Zn6SSe5 (Pmm2), In(Zn) defect (site 3 of 4), 1 out of 24
functional: HSE06 hybrid DFT
calculated width of the largest electronic gap close to EF: 2.089 eV
calculated HOMO-LUMO gap: 0.000 eV

CdHg3Zn2S6 (P3m1), Al(Zn) defect (site 1 of 2), 12.5% Al doping
functional: r2SCAN meta-GGA
calculated width of the largest electronic gap close to EF: 0.443 eV
calculated HOMO-LUMO gap: 0.000 eV

KAs4O6Br (P6/mmm), neutral Br interstitial, 36-atom cell
functional: r2SCAN meta-GGA
calculated width of the largest electronic gap close to EF: 2.703 eV
calculated HOMO-LUMO gap: 0.752 eV

In3PAs2 (P2_1), Mg(In) defect (site 2 of 3), 1 out of 12
functional: HSE06 hybrid DFT
calculated width of the largest electronic gap close to EF: 0.800 eV
calculated HOMO-LUMO gap: 0.000 eV
experiment: undoped In3PAs2 (alloy, F-43m): band gap = 0.7 eV (0 K, transmission edge and photoluminescence)

AsS2, As(S)^{0} defect (next to 1 S) in a sheet, 30 atoms per supercell
functional: HSE06 hybrid DFT
calculated width of the largest electronic gap close to EF: 1.855 eV
calculated HOMO-LUMO gap: 0.000 eV

Rb2AsOF5 (I4mm)
functional: r2SCAN+D3(BJ)-ATM
calculated width of the largest electronic gap close to EF: 4.243 eV
calculated HOMO-LUMO gap: 4.243 eV

CsSnGaF6 (P1), neutral F vacancy (site 1 of 6), 27-atom cell
functional: DFT (PBEsol)
calculated width of the largest electronic gap close to EF: 1.825 eV
calculated HOMO-LUMO gap: 0.680 eV

SnZnSeTe, Sn(Zn)^{0} defect in a sheet, 36 atoms per supercell
functional: HISS
calculated width of the largest electronic gap close to EF: 1.307 eV
calculated HOMO-LUMO gap: 1.307 eV

Cd2HgS2Se (Cmc21), Al substituting for Hg, 1 in 6
functional: mBJ
calculated width of the largest electronic gap close to EF: 1.726 eV
calculated HOMO-LUMO gap: 0.000 eV

WCl2Br2 (Immm)
functional: HSE06 hybrid DFT
calculated width of the largest electronic gap close to EF: 1.109 eV
calculated HOMO-LUMO gap: 0.905 eV

BNT (NaBiTi2O6) (P4mm), Ge(Bi) defect, 1 out of 4
functional: HSE06 hybrid DFT
calculated width of the largest electronic gap close to EF: 2.044 eV
calculated HOMO-LUMO gap: 2.044 eV
cell spin magnetic moment: 1 μB
largest on-site spin moment: 0.201 μB
experiment: undoped Bi0.5Na0.5TiO3 (rhombohedral perovskite, R3c): band gap = 3.3 eV

ordered MoSe1.6Te0.4, Te(Se)^{0} defect (site 4 of 8) in a sheet, 30 atoms per supercell
functional: HSE06@PBE
calculated width of the largest electronic gap close to EF: 1.789 eV
calculated HOMO-LUMO gap: 1.789 eV

LiBaBi (P6_3/mmc), Va(Li)^{0} defect, 24 atoms per supercell
functional: TPSSh
calculated width of the largest electronic gap close to EF: 0.782 eV
calculated HOMO-LUMO gap: 0.000 eV

MgInAlO4 (Cm), O(i)^{0} defect, 28 atoms per supercell
functional: r2SCAN meta-GGA
calculated width of the largest electronic gap close to EF: 2.810 eV
calculated HOMO-LUMO gap: 2.810 eV

In5GaP2As4 (P3m1), neutral Ga-on-In antisite (site 2 of 5), 36-atom cell
functional: HSE12s
calculated width of the largest electronic gap close to EF: 0.469 eV
calculated HOMO-LUMO gap: 0.469 eV

Sr3GeO5 (P-43m), Va(Ge)^{0} defect, 36 atoms per supercell
functional: DFT (PBEsol)
remark: doubtful
calculated width of the largest electronic gap close to EF: 1.337 eV